orthorhombic NaBiCu2O4 (No. 42)
functional: r2SCAN
average volume per atom: 13 Å3/atom

cubic ScZrAl4 (No. 216)
functional: r2SCAN
average volume per atom: 18 Å3/atom

tetragonal NaMn2F6 (No. 102)
functional: r2SCAN+U
average volume per atom: 13 Å3/atom

VOIBr6 (P-1)
functional: r2SCAN+D4
average volume per atom: 31 Å3/atom

trigonal Li2IrCuZn2 (No. 156)
functional: r2SCAN
average volume per atom: 13 Å3/atom

Rb3Au8Sn6 (C2/m)
functional: r2SCAN
average volume per atom: 28 Å3/atom

tetragonal CsRh2Te2 (No. 139)
functional: PBE
average volume per atom: 28 Å3/atom

cementite-type Pd3Si, no spin
functional: r2SCAN
average volume per atom: 15 Å3/atom

orthorhombic strontium hafnate (No. 62)
functional: r2SCAN
average volume per atom: 14 Å3/atom

monoclinic CuFeVO5 (No. 15)
functional: r2SCAN+U
average volume per atom: 12 Å3/atom

rhombohedral Lu2B3 (No. 166)
functional: r2SCAN
average volume per atom: 13 Å3/atom

Cs2Zn3S4 (C222)
functional: r2SCAN+rVV10
average volume per atom: 25 Å3/atom

orthorhombic manganese iodide (No. 60)
functional: r2SCAN+U+rVV10
average volume per atom: 33 Å3/atom

monoclinic RbMnS2 (No. 15)
functional: r2SCAN
average volume per atom: 29 Å3/atom

orthorhombic ferric phosphate (No. 63)
functional: r2SCAN+U
average volume per atom: 11 Å3/atom
measured: FePO4 (P3121): volume = 13.73 Å³/atom (diffraction)

tetragonal V2(PO4)2F3 (No. 107)
functional: r2SCAN+U
average volume per atom: 14 Å3/atom

tetragonal Ba2CuFeO6 (No. 123)
functional: r2SCAN
average volume per atom: 12 Å3/atom

Cs3NiF5 (P4/mmm)
functional: r2SCAN+U
average volume per atom: 20 Å3/atom

NaCrGe2O6 (C2/c)
functional: PBE
average volume per atom: 12 Å3/atom
measured: volume = 11.41 Å³/atom (295 K, diffraction)

tetragonal AcCuCl4 (No. 125)
functional: r2SCAN+rVV10
average volume per atom: 25 Å3/atom

rhombohedral Lu2Co11Zn6 (No. 166)
functional: r2SCAN
average volume per atom: 13 Å3/atom

tetragonal Sr2MgGe2O7 (No. 113)
functional: PBE0
average volume per atom: 15 Å3/atom

hexagonal CeBeSi (No. 194)
functional: PBE
average volume per atom: 18 Å3/atom

Cs5Ni2Cl9 (C2/m)
functional: r2SCAN+U
average volume per atom: 33 Å3/atom

monoclinic KCrBr3 (No. 9)
functional: r2SCAN+rVV10
average volume per atom: 28 Å3/atom

K2HfP2 (Ibam)
functional: PBE
average volume per atom: 32 Å3/atom

tetragonal BaLaNiO4 (No. 107)
functional: r2SCAN+rVV10
average volume per atom: 14 Å3/atom

triclinic RbBeB3O6 (No. 1)
functional: r2SCAN+rVV10
average volume per atom: 12 Å3/atom

Hf2FeP2 (P63/mmc)
functional: r2SCAN
average volume per atom: 16 Å3/atom

triclinic Ba3Sb2Te6 (No. 2)
functional: r2SCAN+rVV10
average volume per atom: 40 Å3/atom

AgHgSI (P2/m)
functional: r2SCAN+rVV10
average volume per atom: 28 Å3/atom
measured: AgHgSI (Pmma): volume = 29.06 Å³/atom (diffraction)

cubic LiPtAl2 (No. 225)
functional: PBE
average volume per atom: 14 Å3/atom
measured: volume = 13.44 Å³/atom (diffraction)